crystal & symmetry & case & functional & remark & result & measured \\
\hline
ZnPd3O6 & Cmmm & - & r2SCAN & - & lattice constant a 7.118 Å; lattice constant b 9.903 Å; lattice constant c 3.113 Å & - \\
IrRuCaSi2 & I-4m2 & - & r2SCAN & - & lattice constant a 4.143 Å; lattice constant c 9.777 Å; density 7.710 g/cm³; mean distance to the nearest neighbour 2.538 Å; shortest distance between two atoms 2.372 Å & - \\
TiAg2F6 & P-31m & - & r2SCAN & - & lattice constant a 5.490 Å; lattice constant c 4.969 Å & - \\
Zn11HfMg & P-1 & lithium incorporated on the zinc sublattice (site 5 of 7), 1 out of 22 & r2SCAN & - & lattice constant a 5.239 Å; lattice constant b 6.558 Å; lattice constant c 6.676 Å; mean distance from the doped site to its 12 nearest neighbours 2.735 Å; change in volume per atom -0.233 % & - \\
In2GeTe & I-42d & antimony incorporated on the germanium sublattice, 1 out of 8 & r2SCAN & - & lattice constant a 6.448 Å; lattice constant c 12.88 Å; mean distance from the doped site to its 4 nearest neighbours 2.835 Å; change in volume per atom 2.161 % & - \\
chalcopyrite InCuTe2 & - & - & r2SCAN & - & lattice constant a 6.237 Å; lattice constant c 12.46 Å & a = 6.18, c = 12.39 Å (polycrystal, 300 K, X-ray diffraction) \\
Ni3Pt5 & P4/mmm & copper incorporated on the nickel sublattice (site 2 of 2), 8.33% Cu-doped & PBEsol & - & lattice constant a 2.703 Å; lattice constant c 14.70 Å; mean distance from the doped site to its 12 nearest neighbours 2.644 Å; change in volume per atom 0.177 % & - \\
ordered Ga0.25Al0.75As & I-42m & - & r2SCAN & - & lattice constant a 5.675 Å; lattice constant c 11.35 Å & - \\
SnNiCu2 & P4/nmm & - & r2SCAN & - & lattice constant a 3.885 Å; lattice constant c 7.144 Å; density 9.377 g/cm³; mean distance to the nearest neighbour 2.607 Å; mean distance from Sn to its 12 nearest neighbours 2.676 Å & - \\
AlZrSc & I4mm & tantalum incorporated on the zirconium sublattice, 1 out of 9 & r2SCAN & - & lattice constant a 3.160 Å; lattice constant c 12.43 Å; mean distance from the doped site to its 12 nearest neighbours 3.054 Å; change in volume per atom -1.298 % & - \\
Mo2SeTe3 & Cm & - & r2SCAN+rVV10 & - & lattice constant a 28.64 Å; lattice constant b 3.480 Å; lattice constant c 6.026 Å; density 7.388 g/cm³; mean distance to the nearest neighbour 2.627 Å; β of the conventional cell 101.9 ° & - \\
La6SnBi & P4/mmm & Ga substituting for Sn, 1 in 4 & r2SCAN & - & lattice constant a 5.041 Å; lattice constant c 10.10 Å; mean distance from the doped site to its 12 nearest neighbours 3.497 Å; change in volume per atom -0.704 % & - \\
Zr3HfSb2P2 & P3m1 & bromine incorporated on the phosphorus sublattice (next to 3 Hf and 3 Zr), 1 out of 8 & r2SCAN & - & lattice constant a 3.868 Å; lattice constant c 13.18 Å; mean distance from the doped site to its 6 nearest neighbours 2.781 Å; change in volume per atom 1.159 % & - \\
Mg2CdHgTe4 & P3m1 & Bi substituting for Hg, 1 in 4 & r2SCAN & - & lattice constant a 4.637 Å; lattice constant c 15.19 Å; mean distance from the doped site to its 4 nearest neighbours 3.105 Å; change in volume per atom 2.119 % & - \\
WAl12 & Im-3 & - & r2SCAN & - & lattice constant a 7.539 Å & a = 7.58 Å (WAl12 type) \\
Mn2CoAl & F-43m & Au substituting for Al, 12.5% Au & r2SCAN & doubtful: the run may have ended in a false, metastable or unconverged electronic or spin state & lattice constant a 5.904 Å; mean distance from the doped site to its 8 nearest neighbours 2.618 Å; change in volume per atom -0.113 % & - \\
In2CoZr6 & P-62m & tantalum incorporated on the zirconium sublattice (13-fold site), 1 out of 18 & r2SCAN & - & lattice constant a 8.079 Å; lattice constant c 3.391 Å; mean distance from the doped site to its 13 nearest neighbours 3.180 Å; change in volume per atom -1.094 % & - \\
Al8Zr3Y & R3m & niobium incorporated on the zirconium sublattice (next to 12 Al and 4 Zr), 1 out of 12 & r2SCAN & - & lattice constant a 5.347 Å; lattice constant c 26.29 Å; mean distance from the doped site to its 16 nearest neighbours 3.132 Å; change in volume per atom -0.652 % & - \\
delafossite GaCuO2 & - & zirconium incorporated on the copper sublattice, 14.3% Zr-doped & r2SCAN & - & lattice constant a 2.974 Å; lattice constant c 17.57 Å; mean distance from the doped site to its 2 nearest neighbours 2.049 Å; change in volume per atom 3.081 % & - \\
GaVMgO4 & Imma & - & r2SCAN & doubtful: the cell's symmetry or starting geometry may have kept it from a lower structure & lattice constant a 5.808 Å; lattice constant b 5.872 Å; lattice constant c 8.397 Å & - \\
Ca2GeO4 & Fddd & aluminum incorporated on the germanium sublattice, 1 out of 6 & r2SCAN & - & lattice constant a 6.300 Å; lattice constant b 10.12 Å; lattice constant c 12.22 Å; mean distance from the doped site to its 4 nearest neighbours 1.757 Å; change in volume per atom -0.098 % & - \\
ordered PbS0.125Te0.875 & P-1 & - & r2SCAN & - & lattice constant a 4.573 Å; lattice constant b 7.914 Å; lattice constant c 15.82 Å & - \\
ZrCuAl & P-6m2 & - & r2SCAN & - & lattice constant a 4.217 Å; lattice constant c 6.565 Å & - \\
AlZn & P4/mmm & copper incorporated on the zinc sublattice, 1 out of 16 & r2SCAN & - & lattice constant a 2.793 Å; lattice constant c 3.895 Å; mean distance from the doped site to its 12 nearest neighbours 2.744 Å; change in volume per atom -0.837 % & - \\
BaAgO2 & P4/mmm & - & r2SCAN & - & lattice constant a 4.274 Å; lattice constant c 3.662 Å & - \\
TiSi7C8 & Cm & P substituting for C (site 6 of 8), 1 in 16 & r2SCAN & - & lattice constant a 21.40 Å; lattice constant b 3.136 Å; lattice constant c 5.469 Å; mean distance from the doped site to its 4 nearest neighbours 2.183 Å; change in volume per atom 3.951 % & - \\
ZnSiO3 ilmenite & - & antimony incorporated on the zinc sublattice, 1 out of 8 & r2SCAN & - & lattice constant a 4.762 Å; lattice constant c 14.64 Å; mean distance from the doped site to its 3 nearest neighbours 2.109 Å; change in volume per atom 6.571 % & - \\
Zn3Ga5 & R-3m & - & r2SCAN & - & lattice constant a 6.242 Å; lattice constant c 11.89 Å; density 6.762 g/cm³; mean distance to the nearest neighbour 2.679 Å; mean distance from Ga to its 6 nearest neighbours 2.679 Å & - \\
Ti3B3N & Cmcm & - & r2SCAN & - & lattice constant a 3.178 Å; lattice constant b 27.52 Å; lattice constant c 3.015 Å; density 4.788 g/cm³; mean distance to the nearest neighbour 1.945 Å; shortest distance between two atoms 1.746 Å & - \\
GaNiRuMn & F-43m & - & r2SCAN & - & lattice constant a 5.889 Å; density 9.252 g/cm³; mean distance to the nearest neighbour 2.550 Å; shortest distance between two atoms 2.550 Å & - \\
Lu2ScAlO6 & C2/m & - & HSE06 & - & lattice constant a 9.278 Å; lattice constant b 5.366 Å; lattice constant c 5.309 Å & - \\
BiCa2AsO6 & Cmc2_1 & - & r2SCAN & - & lattice constant a 8.898 Å; lattice constant b 11.92 Å; lattice constant c 5.570 Å; density 5.173 g/cm³; mean distance to the nearest neighbour 1.971 Å & a = 8.885, b = 11.972, c = 5.545 Å (diffraction, on the paper's own axes) \\